tetragonal Re4 Ta1 W2 in I4mm, No. 107 was studied in HSE06 (remark: doubtful: it includes the strain energy of another functional's geometry), where its E_form equals 0.00 eV per atom.

tetragonal Co8 Ge1 in I4/mmm, No. 139 was studied in PET-OMat-S (machine-learned potential), where its lowest zone-center optical phonon frequency (negative if imaginary) equals 143.2 cm^-1.

tetragonal Ge1 Mn1 Sc1 in P4/nmm, No. 129 was studied in r2SCAN+rVV10 (remark: doubtful: it includes the strain energy of another functional's geometry), where its ΔE relative to P6̄2m equals 11.61 meV atom⁻¹.

Within PBEsol, monoclinic ordered Mn₈Sn₀.₅Ge₀.₅ in C2/m, No. 12 (+2.4% uniaxial strain along [010]) is found to have a strain-induced change in total energy of 4.828 meV atom⁻¹ and a uniaxial tensile stress (negative in compression) of 5.697 GPa.

hexagonal Br1 Ca1 H1 O1 in P6₃mc, No. 186 was studied in MACE-MPA-0 (machine-learned potential), where its E_form equals -2.17 eV per atom.

Within HSE06, tetragonal Al1 Pt4 Ti5 in P4/mmm, No. 123 (remark: without LO-TO splitting) is found to have a highest optical phonon frequency at Γ of 328 cm^-1.

tetragonal Fe2 Lu1 O5 Sr1 in P4/mmm, No. 123 was studied in PET-OMat-S (machine-learned potential), where its lowest zone-center optical phonon frequency (negative if imaginary) equals -34.68 cm^-1.

monoclinic Cl6 Ge1 Mn2 in C2/m, No. 12 was studied in HSE06, where its calculated energy gap equals 4.21 eV.

Within r²SCAN, monoclinic O5 Pb1 Sr4 in C2/m, No. 12 (on the lattice of BaSr4O5) (remark: doubtful) is found to have a m_h* (harmonic average over directions) of 4.169 m₀.

Within HSE06+D3(BJ), In3Te4 in R-3m (-3% uniaxial strain along [0001]) is found to have an atomic volume of 28.6 Å3/atom.

rhombohedral C1 S14 in R3̄m, No. 166 (at 0.5 GPa) was studied in TASK (remark: doubtful), where its electron band mass equals 0.81 m₀.

Within MS-B86bl, tetragonal Au2 C1 Co1 Mg1 in P4/mmm, No. 123 is found to have an E_form of 0.26 eV per atom.

Within r²SCAN, cubic Li1 Lu1 Ni1 Pb1 in F4̄3m, No. 216 is found to have an electron band mass of 0.61 m₀.

Within r²SCAN, orthorhombic Ba1 Cu3 In1 S4 in Ama2, No. 40 is found to have an onset of the high-absorption region (α ≥ 10/μm) of 2.308 eV, a reflectance at 589 nm of 26.66 %, a refractive index n (λ = 589 nm) of 3.099, an imaginary part of the refractive index at 589 nm of 0.318, a refractive index n (λ = 193 nm) of 2.052 and an imaginary part of the refractive index at 193 nm of 1.564.

tetragonal Ba1 La2 Nb2 O9 in I4/mmm, No. 139 (+0.5% uniaxial strain along [100]) was studied in r²SCAN (remark: doubtful), where its m_h* (harmonic average over directions) equals 1.814 m₀.

Within rMS-RPBEl, orthorhombic Al1 Pt2 in Pmma, No. 51 (-3% biaxial strain in the (100) plane) is found to have a density of states within about 0.4 eV of the Fermi energy of 0.246 states/eV per atom.

Measurements on C6H7N3OS (P21/c) at ambient pressure find a volume of 10.88 Å³/atom (293 K, diffraction). Within LDA, monoclinic C₆H₇N₃OS in P2₁/c, No. 14 (at 1 GPa) is found to have an atomic volume of 9.1 Å3/atom.

Within r2SCAN+rVV10, trigonal Cd1 Ge1 Te1 in P3m1, No. 156 is found to have a compression modulus of 44 GPa.

Ti2ZrSeTe5 in P3m1 was studied in LDA, where its density of states within about 0.2 eV of the Fermi energy equals 0.461 states/eV per atom.

Within PET-OMat-S (machine-learned potential), trigonal C3 N3 V2 W4 in P3m1, No. 156 is found to have an atomic volume of 10.0 Å3/atom.

tetragonal Ag2 Mg1 Sc1 in P4/mmm, No. 123 (on the lattice of MgYAg2) was studied in optB88-vdW, where its calculated energy gap equals 0.00 eV.

Sn4GeSSe9 in Cm was studied in r2SCAN+D3(BJ), where its lattice parameter a equals 23.10 Å, its unit cell dimension b equals 3.766 Å, its cell parameter along the c axis equals 9.003 Å, its crystal density equals 5.644 g/cm^3, its mean nearest-neighbour (NN) spacing equals 2.635 Å and its lattice angle β of the conventional cell equals 104.2 degrees.

tetragonal Ag2 Cu3 in I4/mmm, No. 139 was studied in r²SCAN, where its density of states within about 0.2 eV of the Fermi energy equals 0.277 states/eV per atom.

Within PBEsol+D3(BJ), tetragonal Au2 Cd1 S4 Sn1 in I4̄2m, No. 121 (remark: without LO-TO splitting) is found to have a highest optical phonon frequency at Γ of 328 cm^-1.